compound & symmetry & system & experiment & theory & remark & result \\
\hline
CaTaFe4 & F-43m & - & - & GGA-PBEsol & - & DOS near E$_F$ (about ±0.2 eV) 0.772 states/eV per atom; near-E$_F$ spin polarization 16.90 %; largest local spin magnetic moment μ$_{spin}$ 1.695 μB \\
K5SnAs3 & P21/c & +0.5% biaxial strain in the (001) plane & unstrained K5SnAs3 (P21/c): volume = 32.29 Å³/atom (293 K, diffraction) & PET-OMat-S (machine-learned potential) & - & cell volume per atom 34.0 Å3/atom \\
rhombohedral BiK$_2$SbO$_6$ & R3 & - & - & PBE0@PBE & - & calculated energy gap 3.56 eV \\
tetragonal barium zirconium titanium oxide Ba$_2$ZrTiO$_6$ & P4/mmm & +2.4% (001) biaxial strain, out-of-plane dimension fixed & - & GGA-PBEsol & - & effective mass of electrons 0.60 m0 \\
tetragonal Mn-Fe-Ni compound Mn$_2$FeNi & P4/mmm & biaxially strained by -2.25% in the (100) plane & - & rSCAN & - & magnetic moment per atom 2.59 Bohr magnetons per atom \\
tungsten molybdenum telluride WMoTe$_4$ & - & 2D slab, in-plane strain: +2.4%, biaxial & - & PBE+rVV10L & - & reciprocal of the direction-averaged inverse hole effective mass 0.487 m0 \\
trigonal molybdenum rhenium telluride MoReTe$_4$ & P-3m1 & - & - & rev-vdW-DF2 & - & formation enthalpy -0.01 eV atom⁻¹ \\
2H-SiGe & - & - & - & GGA-PBE & - & cell volume per atom 22.1 Å3/atom \\
rhombohedral Fe$_2$OS & R-3m & - & - & GGA-PBEsol & not the ground state & calculated energy gap 0.00 eV \\
Al4PAs3 & Cm & - & - & r²SCAN & - & cell volume per atom 22.2 Å3/atom \\
orthorhombic Ag2SO4 & Fddd & -2% biaxial strain in the (100) plane & - & mBJ & - & effective mass of electrons 0.56 m0 \\
AgCrO2 & C2/m & on the lattice of NaCrO2 & - & PBEsol+U & - & magnetic moment per atom 0.00 Bohr magnetons per atom \\
trigonal WTaS$_2$Se$_2$ & P3m1 & biaxially strained by -0.8% in the (0001) plane & - & PBE+D3(BJ) & - & cell volume per atom 19.0 Å3/atom \\
TaNb2VC2 & Cm & +1.2% uniaxial strain along [100] & - & r²SCAN & - & maximum first-shell bond length around tantalum 2.167 Å; average lateral strain -0.414 % \\
cubic barium strontium zirconium oxide BaSrZr$_2$O$_6$ & Fm-3m & shear strain of +3.38% between the [110] and [001] directions & - & GGA-PBEsol & - & mean distance to the closest neighbouring atom 2.242 Å; distance from oxygen to the closest atom in its first coordination shell 2.077 Å; maximum first-shell bond length around oxygen 2.077 Å \\
monoclinic Th$_2$Sb$_2$SeS & P2$_1$/m & under 3 GPa & - & PET-OMat-S (machine-learned potential) & - & cell volume per atom 25.1 Å3/atom \\
rhombohedral cesium nickel zirconium fluoride Cs$_2$Ni$_3$ZrF$_{12}$ & R-3m & - & - & PBE+U & - & formation enthalpy -3.02 eV atom⁻¹ \\
cubic Li-Pt-In compound Li$_2$PtIn & F-43m & - & - & PET-OMAD-S (machine-learned potential) & - & cell volume per atom 15.6 Å3/atom \\
orthorhombic CsGeI$_2$Br & Pmmm & -1% uniaxial strain parallel to [100] & - & GGA-PBE & - & cell length a 4.433 Å; cell length b 5.531 Å; unit cell dimension c 8.229 Å; density 4.438 g cm⁻³; mean distance to the closest neighbouring atom 3.145 Å; distance from bromine to the closest atom in its first coordination shell 2.765 Å \\
Pb2CuZnO4 & P4/mmm & - & - & r²SCAN & - & DOS near E$_F$ (about ±0.2 eV) 0.102 states/eV per atom \\
Pb2ZrTiO6 & P4mm & - & - & r²SCAN & doubtful: it includes the strain energy of another functional's geometry & formation enthalpy -2.69 eV atom⁻¹ \\
trigonal Nb$_3$WS$_7$Se & P3m1 & under 3 GPa & - & PBE+D3(BJ) & doubtful & DOS near E$_F$ (about ±0.4 eV) 0.532 states/eV per atom \\
rhombohedral scandium gallium oxide Sc$_3$GaO$_6$ & R32 & ordered, space group R32, 50% unlike pairs & - & GGA-PBE & - & density 4.333 g cm⁻³; mean distance to the closest neighbouring atom 2.044 Å; cell length a 5.297 Å; unit cell dimension c 28.45 Å \\
monoclinic magnesium cadmium zinc selenide MgCdZn$_2$Se$_4$ & Cm & - & - & MACE-MPA-0 (machine-learned potential) & - & formation enthalpy -0.82 eV atom⁻¹ \\